With DFT (PBE), we obtain for a (100)-oriented surface of tetragonal LaSiGeTaO8 (space group I-4m2, tetragonal) (6.9 Å thick film) an ionisation energy of 7.0 eV. With rSCAN, we obtain for a P_Ga[0] center (next to 4 P) in cubic ordered GaP0.5As0.5 (space group F-43m, cubic) (supercell size: 32 atoms) (remark: doubtful) a total spin moment ms of the cell of 0.222 Bohr magnetons and a largest local spin magnetic moment μ_spin of 0.027 Bohr magnetons. With DFT (LDA), we obtain for a H_i[0] center in tetragonal HfCo2Si2 (space group I4/mmm, tetragonal) (25-atom cell, μi = μi(pure element)) (remark: doubtful: it includes the strain energy of another functional's geometry) a formation enthalpy of 0.2 eV. With HSE06@PBE, we obtain for rhombohedral ordered GaTe0.5Se0.5 (space group R3m, rhombohedral) a computed direct gap Eg,dir of 0.696 eV. Experimentally, GaTe0.5Se0.5 (alloy, monoclinic, C2/m) has a band gap of 1.8 eV (nanostructure, photoluminescence). Calculations on a (001)-oriented slab of GaAu (thickness ≈ 9 Å, La substituted for the outermost Ga) with DFT (LDA) yield a computed Eg of 0.0 eV. Calculations on a two-dimensional (2D) nanosheet of ordered Sc2S1.5Se1.5 with WC yield a conduction band minimum below the vacuum level of 5.0 eV. Calculations on a (010)-oriented surface of monoclinic ordered AlP0.5As0.5 (space group Cm, monoclinic) (4.0 Å thick film) with DFT (PBE) yield a computed direct gap Eg,dir of 2.209 eV. With DFT (PBEsol), we obtain for tetragonal Au2Mn (space group I4/mmm, tetragonal) an a of 3.345 angstrom, a cell length c of 8.698 angstrom, a ρ_calc of 15.32 g/cm^3, a nearest-neighbor distance averaged over all atoms of 2.746 angstrom and a shortest interatomic distance d_min of 2.746 angstrom. Experiment gives Au2Mn (I4/mmm) a = 3.363 Å (body-centred tetragonal, powder, Debye-Scherrer X-ray diffraction) and a density of 15.33 g/cm³ (body-centred tetragonal, powder, Debye-Scherrer X-ray diffraction).